Calculated properties

| Crystal | Space group | System | Method | Remark | Result | lab value |
|---|---|---|---|---|---|---|
| ordered Zr₀.₅Hf₀.₅O₂ | Pmmn | cell parameters taken from ZrTiO₄ | GGA-PBE | doubtful | hole mass (harmonic mean over directions) 1.149 m_e | - |
| B4N3Sb | P-6m2 | - | rev-vdW-DF2 | - | volume 13 Å³/atom | - |
| ordered In₀.₅Ga₀.₂₅Al₀.₂₅N | P4̄m2 | - | SCAN | - | volume 13 Å³/atom | - |
| Ba₂SnO₄ (barium orthostannate) | Pnma | at 6 GPa | r2SCAN+D3(BJ) | - | volume 17 Å³/atom | Ba2SnO4 (I4/mmm) at ambient pressure: volume = 16.17 Å³/atom (diffraction) |
| NbWS2Se2 | - | sheet, -0.75% biaxial strain in its plane | DFT-LDA | - | density of states within about 0.2 eV of the Fermi level 0.573 states/eV per atom | - |
| GaInO₃ | R3c | under uniaxial strain of +4.5% in the [0001] direction | GGA-PBEsol | doubtful | hole mass (harmonic mean over directions) 1.388 m_e | - |
| MoP | P-6m2 | - | GGA-PBEsol | - | density of states within about 0.2 eV of the Fermi level 0.388 states/eV per atom; mean Fermi velocity 6.245 10⁵ m/s | - |
| Sc2AsPO8 | I-4m2 | +1.5% biaxial strain in the (001) plane | PET-OMat-S (machine-learned potential) | - | energy relative to the unstrained cell 3.217 meV/atom; mean in-plane stress, positive in tension 2.903 GPa | - |
| ordered In₀.₅Ga₀.₅P | Pmmn | - | GGA-PBEsol | - | formation energy 0.0 eV/atom | - |
| BiCs₂O₄P | C2 | - | GGA-PBEsol | - | electron effective mass 1.09 m_e | - |
| CGe₅Si₅Sn | Pm | +2% axial strain along [100] at fixed cross-section | GFN1-xTB (tight binding) | - | density of states within about 0.4 eV of the Fermi level 0.150 states/eV per atom; energy relative to the unstrained cell 3.123 meV/atom; uniaxial stress, positive in tension 2.263 GPa | - |
| ordered Sn₀.₅Ge₀.₅C₃ | P4̄2m | - | GGA-PBE | - | bulk modulus 219 GPa | - |
| NaSSeV | P6̄m2 | - | MS2 | doubtful: the gap is so narrow that the bands may be crossed or inverted | calculated band gap 0.1 eV | - |
| Ti2PtPdSi4 | Pm | -3.6% biaxial strain in the (100) plane, other dimensions held | rVV10 | - | density of states within about 0.2 eV of the Fermi level 0.395 states/eV per atom; energy relative to the unstrained cell 46.27 meV/atom; mean in-plane stress, positive in tension -13.73 GPa | - |
| Au₃Sb | P6̄m2 | - | r2SCAN meta-GGA | doubtful: it includes the strain energy of another functional's geometry | energy relative to the Pmm2 structure 67.45 meV/atom | - |
| PtHg | P4/mmm | - | PET-OMat-S (machine-learned potential) | - | formation energy 0.1 eV/atom | - |
| ordered Ta₀.₅Nb₀.₅Co₃ | P4/mmm | - | SevenNet-0 (machine-learned potential) | - | formation energy -0.2 eV/atom | - |
| B1 zinc oxide | - | +1% biaxial strain parallel to (001) | PET-MAD-S 1.6+D3(BJ) (machine-learned potential) | - | volume 10 Å³/atom | unstrained ZnO (P63mc): volume = 11.90 Å³/atom (293 K, diffraction) |
| GeO₆Sc₂Zn | P6̄m2 | - | DFT-LDA | - | electron effective mass 0.48 m_e | - |
| In3Ga5N8 | Pm | +1% biaxial strain in the (001) plane | PW91 | - | energy relative to the unstrained cell 2.282 meV/atom; mean in-plane stress, positive in tension 2.661 GPa | - |
| As₄Mg₃Y₂ | P4̄3m | - | DFT-LDA | without LO-TO splitting | highest zone-center phonon 322 cm-1 | - |
| BiLi₆P | P6̄m2 | -1.5% biaxial strain parallel to (0001) | GGA-PBEsol | - | volume 17 Å³/atom | - |
| C₅Ti₈ | R3̄m | - | r2SCAN meta-GGA | - | volume 12 Å³/atom | - |
| Br₆GePb | P312 | - | vdW-DF-C09 | - | volume 33 Å³/atom | - |